Calculated properties

We ran mBJ on Bi4PO4I (#12) and found that its hole mass (harmonic mean over directions) is 0.856 m_e.
When Be9V6Mn6Cu8 (#225) is calculated with PBE, the net magnetic moment is 0.44 μB/atom.
When CdZn5O6 (#8) (+0.8% biaxial strain parallel to (100)) is calculated with PBE, the volume is 13.1 Å³/atom.
When Zn3SSe2 (P3m1) (+0.5% uniaxial strain along [1-100]) is calculated with PBEsol, the static dielectric constant is 10.0.
When zinc-blende GaN is calculated with PBE+D3, the theoretical band gap is 1.56 eV. Measurements on it find a band gap of 3.23 eV (zincblende, 298 K).
When Cd2ZnSe3 (#44) (cell parameters taken from Cd2ZnS3) is calculated with r2SCAN, the hole mass (harmonic mean over directions) is 0.261 m_e.
We ran PBEsol on La2ScIn9 (#164) (+3% biaxial strain parallel to (0001)) and found that its strain normal to the (0001) plane is -2.385 %.
When MgZnSe2 (#8) is calculated with PBEsol, the hole mass (harmonic mean over directions) is 0.364 m_e.
When WMoN2 (#194) (+1.5% biaxial strain parallel to (0001)) is calculated with r2SCAN (remark: doubtful), the energy relative to the unstrained cell is 10.07 meV/atom.
We ran SevenNet-0 (machine-learned potential) on anatase-type ZrO2 and found that its volume is 14.9 Å³/atom. When ZrO2 (P21/c) is measured, the volume is 11.70 Å³/atom (diffraction).
We ran r2SCAN on TiVWGe6 (#3) and found that its density of states within about 0.2 eV of the Fermi level is 0.438 states/eV per atom.
When Pb2ZrHfO6 (#25) (cell parameters taken from Pb2ZrTiO6) is calculated with PBEsol, the theoretical band gap is 2.15 eV.
We ran PBE on WMo3S8 (#187) and found that its hole mass (harmonic mean over directions) is 0.691 m_e.
We ran PBE on GeSnO2 (#99) and found that its mean electron effective mass is 0.27 m_e.
We ran PBE on Cs2SnBr6 (#225) and found that its bulk modulus is 8 GPa. In experiments on it, the bulk modulus is 11 GPa (powder, synchrotron X-ray diffraction to 20 GPa).
We ran PET-MAD-S 1.6 (machine-learned potential) on K2BrI (#123) and found that its shear modulus (Hill average) is 13.33 GPa, its Young's modulus (Hill average) is 32.71 GPa, its elastic constant C11 is 49.41 GPa, its elastic constant C12 is 1.21 GPa, its elastic constant C13 is 7.11 GPa and its elastic constant C33 is 50.17 GPa.